Calculated properties

Calculations on a (100) film of HgZnSe2 (about 11 Å thick ({10-10} on the underlying hexagonal axes)) with HSE06 yield a calculated smallest direct gap of 1.747 eV. Calculations on the (11-20) surface of CsCaInBr6 [P312] (3.6 Å film) with HSE06 yield a calculated smallest direct gap of 4.026 eV. With HSE06, we obtain for the (112̄0) facet of SrSnS₃ [No. 148] (10.2 Å thin film) a calculated smallest direct gap of 2.058 eV. With HSE06, we obtain for the (100) facet of PdAgO₂ [No. 12] (11.5 Å thin film) a calculated smallest direct gap of 1.621 eV. Calculations on the (112̄0) facet of CsY₂TlSe₄ [No. 187] (8.3 Å thin film) with HSEsol yield a calculated smallest direct gap of 2.830 eV. Calculations on the (110) facet of RhGaO₄ [No. 109] (11.2 Å thin film) with HISS (remark: doubtful) yield a calculated smallest direct gap of 0.474 eV. Calculations on the (001) facet of Sc₂TiO₅ [No. 63] (15.0 Å thin film) with HSE06 yield a calculated smallest direct gap of 4.989 eV. Calculations on the (100) surface of In2Ga2AlN5 [C2] (7.4 Å film) with HSE06 yield a calculated smallest direct gap of 1.365 eV. Calculations on KRhSe2 [R-3m] with rev-vdW-DF2 yield a calculated smallest direct gap of 0.901 eV. Calculations on molybdenum nitride trichloride [No. 2] with HISS yield a calculated smallest direct gap of 3.207 eV. With HISS+SOC, we obtain for In₂Ga₃P₄As [No. 8] a calculated smallest direct gap of 2.013 eV. Calculations on the (100) facet of ordered Sn₀.₈Ge₀.₂Te [No. 79] (19.7 Å thin film) with PBEsol yield a calculated smallest direct gap of 0.466 eV. Calculations on Ba2SnTe3 [C2/c] with HISS yield a calculated smallest direct gap of 2.454 eV and a hole effective mass (harmonic mean over directions) of 0.957 m0. With HISS+SOC, we obtain for the (010) facet of BeGeN₂ [No. 33] (14.8 Å thin film) a calculated smallest direct gap of 4.679 eV. In the lab, bulk BeGeN2 (Pmc21) shows a band gap of 4.9 eV (powder, diffuse reflectance). Calculations on the (010) facet of CsLiPbSe₂ [No. 12] (9.0 Å thin film) with LDA yield a calculated smallest direct gap of 2.076 eV. With PBEsol, we obtain for the (010) facet of InAl₂Sb₃ [No. 9] (6.7 Å thin film) (remark: doubtful: the gap is so narrow that the bands may be crossed or inverted) a calculated smallest direct gap of 0.307 eV.